HSE06 gives NaLiCuF6(11-20) surface (P312) (t_film = 7.5 Å) an E_vac − E_CBM of 8.4 eV.

HSE06 predicts that Mg7ReP4N12 (P1) (far configuration) has a computed largest spacing between adjacent energy levels near the Fermi level of 1.928 eV, a computed energy of the lowest unoccupied state relative to the highest occupied state of 1.928 eV, a M_tot per cell of 6 μ_B, a largest local spin magnetic moment μ_spin of 1.580 μ_B and a pair association energy (negative favors association) of 0.004 eV.

r2SCAN predicts that V2Al2B (Amm2) has an E_form of -0.1 eV atom⁻¹.

TASK gives a cobalt-on-titanium substitution in cubic strontium titanium trioxide (Pm-3m) (1 in every 8 substituted) (remark: doubtful: the cell's symmetry or starting geometry may have kept it from a lower structure) a computed largest spacing between adjacent energy levels near the Fermi level of 1.131 eV and a computed energy of the lowest unoccupied state relative to the highest occupied state of 0.348 eV. In experiments on undoped SrTiO3 (perovskite, Pm-3m), the band gap is 3.3 eV.

HISS gives the (110) surface of La3GaO (C2/m) (12.4 Å film) (remark: doubtful: it includes the strain energy of another functional's geometry) a γ_surf of 0.9 J m⁻².

HSE06 predicts that a neutral vacancy on the sulfur sublattice (site 1 of 3) in Ge7S3Se4 (Cm) (supercell size: 42 atoms) has a computed largest spacing between adjacent energy levels near the Fermi level of 0.298 eV and a computed energy of the lowest unoccupied state relative to the highest occupied state of 0.298 eV.

TPSS gives ScInAlN3(010) surface (C2/c) (t_film = 14.0 Å) an E_vac − EF of 4.7 eV.

HSE06 gives a germanium-on-aluminum substitution (next to 6 Ag and 4 Al) in YAg7Al5 (C2) (1 in every 10 substituted) a substitution energy of 0.6 eV.

HSE06 predicts that a neutral vacancy on the nitrogen sublattice (next to 1 Ga and 3 In) in In2GaN3 (P31m) (supercell size: 36 atoms) has a computed largest spacing between adjacent energy levels near the Fermi level of 1.915 eV and a computed energy of the lowest unoccupied state relative to the highest occupied state of 0.000 eV.

HSE06 predicts that Ca2Bi2Te3SeBr2 (Cm) (remark: doubtful: it includes the strain energy of another functional's geometry) has a mixing energy relative to CaBiSe2Br and CaBiTe2Br in the C2/m structure of 0.519 meV atom⁻¹.

PBEsol gives K3ScH6 (C2/m) a hole eff. mass (directional harmonic avg.) of 1.755 m_e and a Γ-point frequency of the computational cell's topmost phonon branch of 1378 cm-1.

rVV10 gives ordered GaTe0.5Se0.5 (Pnma) an E_form of -0.4 eV atom⁻¹.

HSE06+D3 predicts that an ultrathin sheet of ZrSSe (Pmn2_1) (1 layer thick) has an energy of cleavage of 0.2 J m⁻².

rVV10 predicts that a neutral vacancy on the tungsten sublattice (site 2 of 2) in NbW3S6Se2 (P-6m2) (supercell size: 36 atoms) has a DOS within ~0.4 eV of EF of 0.303 states/eV per atom.

PBEsol predicts that La2ZnCrO6(11-20) surface (R-3) (t_film = 5.5 Å) (remark: doubtful: the result may have an error that comes from the set-up or the analysis) has a largest local spin magnetic moment μ_spin of 1.529 μ_B.

HSE06 gives a neutral Al vacancy (next to 8 Al, 1 Nb and 3 Ti) in TiNbWAl9 (Cm) (36-atom cell) a DOS within ~0.4 eV of EF of 0.241 states/eV per atom.

optPBE-vdW predicts that Cu2GeSTe2 (Cm) has a DOS within ~0.4 eV of EF of 0.316 states/eV per atom.

HSE06 gives Ag2SbTe2Se (Cmc21) (remark: doubtful: it includes the strain energy of another functional's geometry) an E_form of 0.0 eV atom⁻¹.

r²SCAN+D3(BJ) predicts that an ultrathin sheet of LaFAt2 (R3m) (1 layer thick) has a computed bandgap energy of 2.5 eV.

PBEsol predicts that Ta substituting for Ti in TiMn2Ge (Fm-3m) (1 in 8) has a substitution energy of 0.5 eV.

HSEsol gives NaZr2TiF11 (C2/m) a computed largest spacing between adjacent energy levels near the Fermi level of 6.658 eV, a computed energy of the lowest unoccupied state relative to the highest occupied state of 1.353 eV and a largest local spin magnetic moment μ_spin of 1.658 μ_B.

AM05 predicts that CoNiTe4(010) surface (C2/m) (t_film = 7.7 Å) has an E_vac − EF of 4.6 eV.

r2SCAN gives a lead-on-indium substitution (next to 4 In and 3 Ni) in Pd3Ni3In14 (R3m) (1 in every 28 substituted) (remark: doubtful: the k-mesh, or the interpolation on it, may be too coarse) a DOS within ~0.4 eV of EF of 0.234 states/eV per atom.

PBEsol predicts that Cl substituting for N in Zr4AlN2 (Cmcm) (1 in 8) (remark: doubtful: it relaxed to a cell whose proportions differ from the given one's by over 8%) has a substitution energy of 2.5 eV.